Simulation summary

formula; symmetry; case; functional; remark; result; expt.
SnGeSi; P-3m1; -; DFT (r2SCAN); -; density of states within about 0.4 eV of the Fermi energy 0.055 states/eV per atom; -
Ti₂TaAlC₂; P6₃/mmc; substitutional Mg impurity at the Ti site, 25% Mg; r2SCAN+rVV10; -; density of states within about 0.4 eV of the Fermi energy 0.406 states/eV per atom; -
tetragonal Fe₂B; -; -; DFT (r2SCAN); -; "density of states within about 0.4 eV of the Fermi energy 0.470 states/eV per atom; spin polarisation near the Fermi level -45.20 %; largest atomic spin magnetic moment 2.442 Bohr magnetons"; ordered moment = 1.9 μB (tetragonal CuAl2-type, for Fe)
Ta4NbVC4; C2/m; -; revTPSS; -; density of states within about 0.4 eV of the Fermi energy 0.375 states/eV per atom; -
BaMg₄Y; P-6m2; -; revPBE; -; density of states within about 0.4 eV of the Fermi energy 0.921 states/eV per atom; -
NbMoS₄; P-6m2; neutral S vacancy (next to 3 Nb), 24-atom cell; DFT (LDA); -; density of states within about 0.4 eV of the Fermi energy 0.284 states/eV per atom; -
NaLaNi₄Si₂; P-6m2; neutral native Na interstitial, 32-atom cell; DFT-PBEsol; -; density of states within about 0.4 eV of the Fermi energy 0.630 states/eV per atom; -
TaMoSSe₃; P3m1; substitutional As impurity at the Se site (site 2 of 3), under +1% of biaxial strain in the (0001) plane, 16.7% As; rev-vdW-DF2; -; density of states within about 0.4 eV of the Fermi energy 0.496 states/eV per atom; -
TiNbB4; P-3m1; -; DFT-PBEsol; -; density of states within about 0.4 eV of the Fermi energy 0.249 states/eV per atom; -
Cu; Fm-3m; neutral single vacancy, 27-atom cell; DFT (r2SCAN); -; density of states within about 0.4 eV of the Fermi energy 0.268 states/eV per atom; -
Zr₄GeSb₇; Pm; neutral Sb vacancy (site 7 of 7), 24-atom cell; DFT (r2SCAN); -; density of states within about 0.4 eV of the Fermi energy 0.350 states/eV per atom; -
Zn5Ga; P-6m2; Al substituting for Zn (site 2 of 3), 5% Al; DFT-PBEsol; -; density of states within about 0.4 eV of the Fermi energy 0.283 states/eV per atom; -
PtCoCu₄Ni₂; P4/mmm; -; BLYP; -; "density of states within about 0.4 eV of the Fermi energy 1.108 states/eV per atom; spin polarisation near the Fermi level -48.02 %; largest atomic spin magnetic moment 1.665 Bohr magnetons"; -
ZrPtS₂Se₂; P3m1; neutral Se-on-Pt antisite, 24-atom cell; rev-vdW-DF2; -; density of states within about 0.4 eV of the Fermi energy 0.180 states/eV per atom; -
TaW₃S₇Se; P3m1; neutral S vacancy (site 5 of 7), 36-atom cell; PBE+D3(BJ); -; density of states within about 0.4 eV of the Fermi energy 0.213 states/eV per atom; -
HfZr₃CN₃; R3m; neutral native C interstitial, 32-atom cell; DFT-PBEsol; -; density of states within about 0.4 eV of the Fermi energy 0.286 states/eV per atom; -
W₂MoGe₂Si₄; Cm; -; optB88-vdW; -; density of states within about 0.4 eV of the Fermi energy 0.169 states/eV per atom; -
Fe₂Co₃Ag₃; P4mm; -; DFT-PBEsol; -; "density of states within about 0.4 eV of the Fermi energy 0.875 states/eV per atom; spin polarisation near the Fermi level -59.26 %; largest atomic spin magnetic moment 2.860 Bohr magnetons"; -
TaNb₃C₂N₂; Pmm2; substitutional O impurity at the N site (next to 6 Nb), 25% O; DFT (r2SCAN); -; density of states within about 0.4 eV of the Fermi energy 0.449 states/eV per atom; -
Ta₂WMo₂C₅; P3m1; -; rSCAN; -; density of states within about 0.4 eV of the Fermi energy 0.393 states/eV per atom; -
CsTeSeO₆; Imma; -; DFT-PBE; -; density of states within about 0.4 eV of the Fermi energy 0.089 states/eV per atom; -
SnGe₉; Cm; neutral Ge vacancy (site 8 of 9), 30-atom cell; DFT (r2SCAN); -; density of states within about 0.4 eV of the Fermi energy 0.190 states/eV per atom; -
Sn₂S₂SeTe; P3m1; under -0.75% of biaxial strain in the (0001) plane (on the ordered crystal's own axes); r2SCAN+rVV10; -; density of states within about 0.4 eV of the Fermi energy 0.232 states/eV per atom; -
cubic spinel CuRh₂O₄; -; -; r2SCAN+rVV10; doubtful; "density of states within about 0.4 eV of the Fermi energy 0.569 states/eV per atom; spin polarisation near the Fermi level -55.97 %"; -
Ga4N3P; P3m1; Sn substituting for P, 1 in 4; DFT (r2SCAN); -; density of states within about 0.4 eV of the Fermi energy 0.118 states/eV per atom; -
LaAu2; Imma; -; SCAN; -; density of states within about 0.4 eV of the Fermi energy 0.682 states/eV per atom; -
Cu₄SbAs; P4mm; neutral Cu vacancy (next to 2 As, 8 Cu and 2 Sb), 24-atom cell; DFT-PBEsol; -; density of states within about 0.4 eV of the Fermi energy 0.345 states/eV per atom; -
tetragonal WSi₂; -; substitutional As impurity at the Si site, 1 in 18; DFT-PBEsol; -; density of states within about 0.4 eV of the Fermi energy 0.160 states/eV per atom; -
Hf₂Ag; I4/mmm; substitutional Sc impurity at the Hf site, 10% Sc; DFT-PBEsol; -; density of states within about 0.4 eV of the Fermi energy 0.499 states/eV per atom; -
NbSiC₂; Pm; -; DFT (LDA); -; density of states within about 0.4 eV of the Fermi energy 0.325 states/eV per atom; -
HfTi₄N₅; R-3m; neutral H at an interstitial site, 40-atom cell; r2SCAN+rVV10; -; density of states within about 0.4 eV of the Fermi energy 0.369 states/eV per atom; -
MoSi₂C₃; P3m1; substitutional Sb impurity at the Si site (site 1 of 2), 25% Sb; DFT-PBEsol; -; density of states within about 0.4 eV of the Fermi energy 0.432 states/eV per atom; -